First-principles data

Nd2Ni2In (space group Cmmm), face: (0 1 0) by a learned potential, on slabs that it relaxed and DFT didn't => mean surface energy of the equilibrium shape, from slabs that a learned potential relaxed and DFT didn't 1.32 J/m², share of the equilibrium shape on its main form of face, from slabs that a learned potential relaxed and DFT didn't 32 %, flatness of the equilibrium shape, from slabs that a learned potential relaxed and DFT didn't 1.02, elongation of the equilibrium shape, from slabs that a learned potential relaxed and DFT didn't 1.03, sphericity of the equilibrium shape, from slabs that a learned potential relaxed and DFT didn't 0.96, share of the equilibrium shape on {010}, from slabs that a learned potential relaxed and DFT didn't 8 %
Si: the Si(001) surface with 1 Si and 4 H added, structure 7193f3 by PBEsol => energy from the start -1.55 eV
3R-tantalum carbosulfide by r2SCAN+rVV10 => energy of formation -1.04 eV/atom
lead hafnium oxide (PbHfO₃) (space group I4/m, #87) by r²SCAN => volume 17.0 Å³/atom; vs measured: PbHfO3 (Pbam): volume 14.10 Å³/atom (100 K, diffraction)
yttrium oxide bromide (YOBr) (space group P4/nmm, #129), (001) slab by HSE06, with the vacuum from r2SCAN+rVV10 => ionisation energy by HSE06 7.75 eV, electron affinity by HSE06 at the most stable face 2.15 eV
rhombohedral gallium(III) fluoride by NEVPT2 => energy of Cr³⁺'s ⁴T2 band 1.91 eV, energy of Cr³⁺'s ⁴T1(F) band 2.92 eV
thallium hexachlorostannate (Tl₂SnCl₆) (space group Fm-3m, #225) by r2SCAN+rVV10 => energy of formation -1.31 eV/atom
La2Be2SiO7 (space group P-421m) by r²SCAN => net moment 0.00 μB/atom
4H polytype of SiC containing 10^19.6 Al dopant atoms/cm³ after 1800 °C growth in a 10^−1 bar hydrogen ambient with anion share 1 followed by annealing at 1200 °C by HSE06 defect energies in mass action (remark: hydrogen from H2 or its compound with the anion, whichever gives it the lower chemical potential; in holes, at the solubility limit) => log10 of the doping limit per cm³ 18.66
mercury(II) sulfate (HgSO₄) (space group Pmn2₁, #31) by HSE06+D3 => theoretical least direct gap 3.87 eV, density 6.50 g/cm³, energy above competing phases -75 meV/atom; vs measured: density 6.47 g/cm³ (orthorhombic, 298 K)
PdPb₂ (111) (space group Fm-3m, #225) by r2SCAN+rVV10 => work function 3.87 eV
hP16-tungsten triboride by r²SCAN => net moment 0.00 μB/atom